PBEsol predicts that In on the Sn site (site 2 of 3) in Pb3 S1 Se5 Sn3 (space group P3m1) (1 of 12 replaced) has a theoretical gap between filled and empty levels of 0.000 eV.
HSE06 predicts that a two-dimensional crystal of Co1 Se2 (space group P3̄m1) (1L nanosheet) has a theoretical band gap of 0.00 eV. Experiment gives bulk Co1 Se2 (pyrite, Pa-3) a band gap of 0 eV (a metal, no gap).
BEEF-vdW predicts that the (100) facet of Pb3 Se4 Sn1 (space group I4/mmm) (slab thickness = 6.1 Å) has an ionization potential of 4.48 eV.
HSE06 gives a (100)-oriented slab of Ca1 Cd2 Cu9 (thickness ≈ 8 Å, Zn substituted for the outermost Cd) a work function of 4.30 eV.
PBEsol gives In on the Al site in Al1 Co1 Pu1 (space group P6̄2m) (dopant: In, 16.7%) (remark: doubtful) a density of states within about 0.4 eV of the Fermi level of 2.147 states/eV per atom, a spin polarisation near the Fermi level of 66.59 %, a net spin moment of the cell of 27.09 μB and a largest spin moment on one atom of 4.463 μB.
HISS predicts that Cl on the I site in Br1 H2 I1 Sr2 (space group P4mm) (1 of 8 replaced) has a theoretical widest gap near the Fermi level of 5.131 eV and a theoretical gap between filled and empty levels of 5.131 eV.
SCAN+rVV10 predicts that the (110) facet of K1 N2 Ta1 (space group I4̄2d) (slab thickness = 8.2 Å) has a theoretical band gap of 1.14 eV. In experiments on bulk K1 N2 Ta1 (Pbca), the band gap is 2.5 eV (powder, diffuse reflectance).
HSE06 gives Hf on the Ti site in C1 Fe3 Ti1 (space group Pm3̄m) (1 of 8 replaced) a substitution energy of -0.18 eV.
LDA gives the (110) surface of Sr2RuH6 (space group Fm-3m) (8.0 Å film) an ionization potential of 3.89 eV.
HSE12s gives Bi1 N2 Sc4 Sn1 (space group P6̄m2) a theoretical band gap of 0.00 eV.
r2SCAN gives a neutral Al vacancy in Y3Cu2Al (space group P4/mmm) (24-atom cell) a mean outward shift of the defect site's first shell of neighbours of -0.020 Å and a largest shift of a host atom of 0.047 Å.
PBEsol predicts that As1 Sb1 Se2 U2 (space group P2₁/m) has a density of states within about 0.4 eV of the Fermi level of 1.833 states/eV per atom, a spin polarisation near the Fermi level of 81.27 % and a largest spin moment on one atom of 2.119 μB.
r2SCAN gives In5 Sn6 (space group C2/m) a bulk modulus of 44 GPa.
optB86b-vdW gives Bi on the Te site in Pt2 Se3 Te1 (space group P2/m) (1 of 4 replaced) (remark: doubtful: it includes the strain energy of another functional's geometry) a substitution energy of 0.17 eV.
r2SCAN predicts that Hf1 N4 Zr3 (space group P4/mmm) has a density of states within about 0.2 eV of the Fermi level of 0.306 states/eV per atom.
HSE06 gives the (0001) facet of Au6 Bi2 Ge1 (space group P3̄m1) (slab thickness = 5.8 Å) (remark: doubtful: it includes the strain energy of another functional's geometry) a surface energy of 0.53 J/m².
optB88-vdW predicts that the (010) facet of Cu1 La1 Se3 Sr1 (space group P2₁/m) (slab thickness = 10.3 Å) (remark: doubtful: it includes the strain energy of another functional's geometry) has a surface energy of 0.87 J/m².
HSE06 gives half-Heusler NbCoGe a volume of 14.9 Å³ per atom.
PET-OMat-S (machine-learned potential) predicts that Ta4V4GaGe3 (space group P2/m) has an energy of formation of -0.25 eV per atom.
LDA gives Ge substituting for S in CuAu-ordered CuInS2 (space group P-4m2) (1 in 16) (remark: doubtful: it includes the strain energy of another functional's geometry) a substitution energy of 2.53 eV.
HSE06 predicts that the (111) surface of Pd3Cu (space group Pm-3m) (11.0 Å film) has a work function of 5.15 eV.
PBEsol gives the (100) facet of Cd1 Se1 (space group Pmmn) (slab thickness = 4.3 Å) an ionization potential of 5.90 eV. In experiments on Cd1 Se1 (P63mc), the ionisation energy is 6.6 eV (photoemission threshold).
HISS+SOC predicts that a neutral La interstitial in Ge3 La4 (space group I4̄3d) (supercell of 28 atoms) (remark: doubtful) has a density of states within about 0.4 eV of the Fermi level of 0.431 states/eV per atom.
PBEsol predicts that a neutral vacancy on the Ru sublattice in Nb2 Ru1 (space group I4/mmm) (supercell of 27 atoms) has a density of states within about 0.4 eV of the Fermi level of 0.894 states/eV per atom.
HSE06 predicts that the (001) facet of Co1 La3 (space group Pnma) (slab thickness = 16.2 Å) has a work function of 2.51 eV.
HSE06 gives Br6 Re1 Tl2 (space group C2/m) (remark: not the ground state; doubtful: it includes the strain energy of another functional's geometry) an energy of formation of -0.74 eV per atom.
r2SCAN gives a neutral Al vacancy (site 3 of 3) in Ga3Al3P4As2 (space group P3m1) (48-atom cell) a mean outward shift of the defect site's first shell of neighbours of -0.076 Å and a largest shift of a host atom of 0.114 Å.
HSE06 gives a neutral vacancy on the Sb sublattice (site 7 of 7) in Ga3 In4 Sb7 (space group Imm2) (relative to the pure elements, supercell of 28 atoms) (remark: doubtful: it includes the strain energy of another functional's geometry) a defect formation energy of 2.71 eV.
PBEsol+DMFT gives neutral antisite Co on the Al sublattice (11-fold site) in Al4 Co2 Sc3 (space group P6̄) (supercell of 27 atoms) a largest lasting moment of a d shell in the paramagnet of 0.435 μB and a largest instantaneous moment of a d shell of 1.475 μB.
optB88-vdW predicts that a two-dimensional crystal of Al1 Cl3 (space group R3̄) (number of layers: 4) (remark: doubtful) has a hole mass (harmonic mean over directions) of 1.951 m_e.
r2SCAN predicts that a neutral Al-on-Ga antisite (site 3 of 3) in GaAlPSb (space group P3m1) (48-atom cell, from the pure elements) has a defect formation energy of -0.13 eV.
r2SCAN+D3(BJ) predicts that S7 Se3 W5 (space group Cm) has a hole mass (harmonic mean over directions) of 0.704 m_e. When WS1.4Se0.6 (hexagonal monolayer, P63/mmc) is measured, the hole mass is 0.5 m_e (monolayer, nano-ARPES).